Computed values

## Al2GaP2As (space group I4mm, tetragonal)
GGA-PBEsol results
cell volume per atom: 16.9 A^3/atom

## ZnTi2O4 (space group Cmcm)
r²SCAN results
cell volume per atom: 9.9 A^3/atom

## coesite (SiO2), +1% biaxial strain in the (100) plane
SevenNet-0 (machine-learned potential) results
cell volume per atom: 12.1 A^3/atom
experiment: unstrained SiO2 (C2/c): volume = 11.39 Å³/atom (diffraction)

## Sc2O3 (space group R-3c)
GGA-PBEsol results
cell volume per atom: 11.5 A^3/atom
experiment: Sc2O3 (Ia-3): volume = 11.96 Å³/atom (diffraction)

## HfTiPt9In (space group I4/mmm), at 8 GPa
SevenNet-0 (machine-learned potential) results
cell volume per atom: 15.7 A^3/atom

## Y2Fe3Al (space group R-3m, rhombohedral)
optPBE-vdW results
cell volume per atom: 16.8 A^3/atom

## CuNbO3 (space group C2/m), +1% uniaxial strain along [001]
GGA-PBEsol results
cell volume per atom: 13.8 A^3/atom
experiment: unstrained CuNbO3 (C2/m): volume = 13.54 Å³/atom (diffraction)

## Fe3Co3Ni (space group I4mm, tetragonal), +2.4% biaxial strain in the (110) plane
GGA-PBEsol results
cell volume per atom: 10.8 A^3/atom

## Ba2InO4 (space group I4/mmm, tetragonal)
r²SCAN results
cell volume per atom: 16.9 A^3/atom

## Cs2ZnSi (space group Cmcm, orthorhombic)
HSE results
cell volume per atom: 38.9 A^3/atom

## Ni (space group Fm-3m), -0.75% uniaxial strain along [111]
GGA-PBEsol results
cell volume per atom: 10.3 A^3/atom
experiment: unstrained Ni (Fm-3m): volume = 10.94 Å³/atom (293 K, diffraction)

## CoAg (space group R-3m, rhombohedral), -0.8% biaxial strain in the (0001) plane
LDA results
cell volume per atom: 13.1 A^3/atom

## TaAg2 (space group P6_422, hexagonal)
r²SCAN results
cell volume per atom: 17.4 A^3/atom

## C2H6Zn (space group P21/c)
HSE06+D3 results
cell volume per atom: 10.0 A^3/atom
experiment: volume = 10.61 Å³/atom (150 K, diffraction)

## MnFe2PdNi2 (space group Pmmm), at 3 GPa
PET-OMat-S (machine-learned potential) results
cell volume per atom: 11.5 A^3/atom

## Cs2NaNF6 (space group Fm-3m, cubic), at 3 GPa
rev-vdW-DF2 results
cell volume per atom: 15.0 A^3/atom